Simulation summary

GFN1-xTB (tight binding) run on wurtzite BP in P6₃mc, (0001) plane strained biaxially by -1% finished: calculated smallest direct gap = 2.647 eV [measured: BP (F-43m): smallest direct gap 4.25 eV (film, photo- and electroreflectance)]